Task: estimate the PBEsol result for In2Ga2SbAsBi2 (R3m).
Answer: calculated E_gap 0.0 eV

Q: What does LAK give for a (001) slab of Pb3Se2Te (Immm) (d_slab = 13.2 Å)?
A: The calculated E_gap is 1.3 eV.

Q: What does PBEsol give for a (11-20) slab of zinc germanium nitride (ZnGeN2) (R3m) (d_slab = 4.8 Å)?
A: The valence band maximum below the vacuum level is 5.6 eV.

Task: estimate the PBE result for a (010) slab of MgCdZn4O6 (magnesium cadmium zinc oxide) (Cm) (d_slab = 15.1 Å).
Answer: average nearest-neighbour interatomic distance 1.984 angstrom, slab thickness between the outermost nuclei 13.89 angstrom and shortest interatomic distance 1.872 angstrom

Q: What does PBE give for a film, in (110) orientation, of cadmium sulfide (CdS) (thickness t ≈ 15 Å)?
A: The valence band maximum below the vacuum level is 6.0 eV.

Task: estimate the PBE result for a (001) slab of nickel monosilicide (NiSi) (Pmmn) (d_slab = 9.4 Å) (remark: doubtful: it includes the strain energy of another functional's geometry).
Answer: surface energy 1.8 J/m^2

Task: estimate the PBEsol+D3 result for a neutral missing Te atom (site 1 of 6) in a sheet of Bi3SbTe6 (20-site supercell).
Answer: conduction band minimum below the vacuum level 4.5 eV

Task: estimate the SevenNet-l3i5 (machine-learned potential) result for a (100) slab of neighborite (sodium magnesium fluoride) (d_slab = 8.2 Å).
Answer: surface energy 0.6 J/m^2

Task: estimate the PBEsol result for a (11-20) slab of WC-type niobium nitride (d_slab = 5.9 Å).
Answer: average nearest-neighbour interatomic distance 2.104 angstrom, slab thickness between the outermost nuclei 4.199 angstrom and shortest interatomic distance 2.046 angstrom

Q: What does LDA give for cesium nickel chloride (CsNiCl3) (P63/mmc)?
A: The maximum atom-resolved spin moment is 1.385 μB.
Measurements on it find an ordered moment of 1.04 μB (for Ni, neutron scattering).

Task: estimate the PBE+D3(BJ) result for tsumoite (bismuth monotelluride).
Answer: unit-cell parameter a 4.425 angstrom and c-axis lattice parameter 23.83 angstrom
Experimentally, BiTe (P-3m1) has a = 4.422, c = 24.05 Å (diffraction).

Q: What does HSEsol give for Ag substituting for Zn in MgZnO2 (Pmc21) (1 in 8)?
A: The calculated widest gap in the density of states around E_F is 1.984 eV, the calculated energy gap between occupied and unoccupied states is 1.047 eV, the net spin magnetization integrated over the cell is 1 μB and the maximum atom-resolved spin moment is 0.399 μB.
When MgZnO2 (alloy, P63mc) is measured, the band gap is 4.5 eV (film).

Task: estimate the PBEsol result for P-site Ge (site 1 of 3) in In6P5As (C222) (20% Ge substitution).
Answer: unit-cell parameter a 5.871 angstrom, lattice parameter b 18.07 angstrom, c-axis lattice parameter 5.927 angstrom, average nearest-neighbor distance at the 4-coordinate dopant site 2.597 angstrom and ΔV/V (per-atom volumes) 1.946 %

Task: estimate the rSCAN result for the (010) surface of Al4P3As (Cm) (7.8 Å film).
Answer: conduction band minimum below the vacuum level 4.4 eV

Task: estimate the WC result for a (110) slab of Au-Al-Ga compound AuAlGa (F-43m) (d_slab = 10.6 Å).
Answer: electronic DOS in a window of about ±0.2 eV centered on the Fermi energy 0.324 states/eV per atom

Q: What does r2SCAN give for a neutral missing Si atom (site 5 of 6) in Ti2TaNbSi8 (titanium tantalum niobium silicide) (Cm) (24-site supercell)?
A: The electronic DOS in a window of about ±0.4 eV centered on the Fermi energy is 0.278 states/eV per atom.